DFT results

ordered PbSe0.25S0.75 (Pm-3m) / PBEsol / lattice constant a 5.948 Å / mass density 7.921 g/cc / mean nearest-neighbor separation 2.974 Å
Li4Nb3Mn3Te2O16 (Cm), uniaxial strain ∥ [010]: +1.2% / r2SCAN (remark: not the ground state) / lattice constant a 10.92 Å / cell length b 6.100 Å / lattice parameter c 10.43 Å / mass density 4.698 g/cc / mean nearest-neighbor separation 1.938 Å / shortest bond length from Mn to its first coordination sphere 2.072 Å
YCo4Ni2Ga6 (Immm) / PBE / lattice constant a 5.061 Å / cell length b 8.166 Å / lattice parameter c 8.624 Å
V2MoO8, isolated sheet, uniaxial ε = +0.5% along the shortest lattice translation / r2SCAN / lattice constant a 3.627 Å / cell length b 18.47 Å / mean nearest-neighbor separation 1.710 Å / thickness d from the bottommost to the topmost atom 4.308 Å / shortest bond length from O to its first coordination sphere 1.561 Å / longest O bond length in the first coordination shell 1.969 Å
LiC (Immm), (010) in-plane biaxial strain of +2% / PBEsol / lattice constant a 3.644 Å / cell length b 4.795 Å / lattice parameter c 5.412 Å / mass density 1.331 g/cc / mean nearest-neighbor separation 1.725 Å / shortest bond length from C to its first coordination sphere 1.259 Å; vs measured: LiC (Immm): a = 3.656, b = 4.834, c = 5.442 Å (single crystal, powder X-ray diffraction, on the paper's own axes); unstrained LiC (orthorhombic, Immm): density = 1.3 g/cm³
LaY (R3m) / r2SCAN / lattice constant a 3.704 Å / lattice parameter c 53.34 Å / mass density 5.374 g/cc / mean nearest-neighbor separation 3.614 Å / shortest bond length from La to its first coordination sphere 3.632 Å / longest La bond length in the first coordination shell 3.770 Å
simple cubic silicon, P = 5 GPa / PBE / lattice constant a 2.493 Å / mass density 3.011 g/cc / mean nearest-neighbor separation 2.493 Å / shortest bond length from Si to its first coordination sphere 2.493 Å / longest Si bond length in the first coordination shell 2.493 Å / relative volume change -4.299 %; vs measured: Si (cubic, Fd-3m) at ambient pressure: density = 2.33 g/cm³ (298 K)
ScInGa2O6 (P-3m1) / r2SCAN / lattice constant a 3.305 Å / lattice parameter c 11.89 Å / mass density 5.835 g/cc / mean nearest-neighbor separation 1.977 Å